* Al2La6O [Fm-3m], ε_[110] = -0.75%, uniaxial: r2SCAN+SOC density of electronic states g(E) within roughly 0.2 eV on either side of the Fermi level 0.907 states/eV per atom, elastic strain energy 0.335 meV/atom, longitudinal stress in uniaxial tension (+) or compression (−) -0.501 GPa
* stannite SnCdCu2Te4, [001] axis strained by +1.6%, remaining dimensions unchanged: DFT (r2SCAN) elastic strain energy 1.561 meV/atom, longitudinal stress in uniaxial tension (+) or compression (−) 1.034 GPa
* V7Cu [Im-3m]: DFT (PBEsol) (remark: without LO-TO splitting) maximum zone-center phonon frequency (no LO-TO splitting) 309 cm-1
* Ag3PO4 [P-3m1], -0.5% uniaxial strain along [11-20]: r2SCAN+D4 elastic strain energy 0.078 meV/atom, longitudinal stress in uniaxial tension (+) or compression (−) -0.374 GPa
* NbScO4 [Cmc21]: vdW-DF3-opt2 calculated energy gap 3.11 eV; vs measured: NbScO4 (monoclinic wolframite-type, P2/c): band gap = 4.8 eV (powder, UV-vis diffuse reflectance)
* Cd2Au2Ba3As4 [P-3m1]: DFT (PBEsol) unit-cell parameter a 4.513 Å, c-axis length 16.57 Å, mass per unit volume 7.558 g/cm3, ⟨d_NN⟩ 2.849 Å
* Sn2Rh [Fm-3m], +1% (001) biaxial strain: HISS density of electronic states g(E) within roughly 0.2 eV on either side of the Fermi level 0.294 states/eV per atom, mean magnitude of the group velocity on the Fermi surface 10.41 10⁵ m/s, elastic strain energy 2.470 meV/atom, average in-plane stress (tensile positive) 1.717 GPa
* BiCa3BrCl2 [P4/mmm]: r2SCAN+D4 (remark: without LO-TO splitting) maximum zone-center phonon frequency (no LO-TO splitting) 261 cm-1